Simulation summary

crystal & symmetry & system & method & remark & result & lab value \\
\hline
KCo2In9 & P6/mmm & at 2 GPa & DFT (PBE) & - & volume 23.4 Å³ per atom & KCo2In9 (P6/mmm) at ambient pressure: volume 23.63 Å³/atom (293 K, diffraction) \\
tetragonal ordered HfSn$_{0.5}$Si$_{0.5}$O$_4$ & I$\bar{4}$m2 & - & DFT (r2SCAN) & - & volume 11.9 Å³ per atom & - \\
L10 NiFe & - & pressure: 3 GPa & DFT (PBE) & - & volume 11.2 Å³ per atom & NiFe (P4/mmm) at ambient pressure: volume 11.49 Å³/atom (diffraction) \\
monoclinic ordered AlP$_{0.375}$As$_{0.625}$ & Cm & Cm site ordering, fraction of unlike pairs = 46% & HSE06@PBE & - & calculated band gap 2.09 eV & - \\
trigonal ordered Cd$_{0.5}$Zn$_{0.5}$Se$_{0.5}$Te$_{0.5}$ & P3m1 & under uniaxial strain of +0.8% in the [11$\bar{2}$0] direction & SevenNet-0 (machine-learned potential) & without LO-TO splitting & top optical phonon 178 cm⁻¹ & - \\
trigonal Nb$_4$V$_2$C$_3$N$_3$ & P3m1 & biaxial ε$_∥$ = +3%, (11$\bar{2}$0) plane & DFT (PBEsol) & - & strain normal to the (11-20) plane -2.363 % & - \\
ZnHgSe2 & P-4m2 & - & PET-OMAD-S (machine-learned potential) & - & bulk modulus 56 GPa & - \\
Cu2AgSn & Fm-3m & - & DFT (r2SCAN) & doubtful & volume 15.7 Å³ per atom & - \\
orthorhombic ordered Zr$_{0.5}$Ti$_{0.5}$Si$_2$ & Amm2 & - & DFT (PBE) & - & density of states within about 0.2 eV of the Fermi level 0.227 states/eV per atom & - \\
rhombohedral CoCu$_2$Al & R3m & - & DFT (PBE) & - & net moment 0.28 μB per atom & - \\
cubic Li$_2$CuBi & Fm$\bar{3}$m & pressure: 8 GPa & WC & - & density of states within about 0.2 eV of the Fermi level 0.302 states/eV per atom; mean Fermi velocity 7.928 10⁵ m/s & - \\
hexagonal ordered TiSi$_{0.5}$Ge$_{0.5}$ & P$\bar{6}$m2 & biaxial ε$_∥$ = -0.8%, (0001) plane & DFT (PBEsol) & without LO-TO splitting & top optical phonon 414 cm⁻¹ & - \\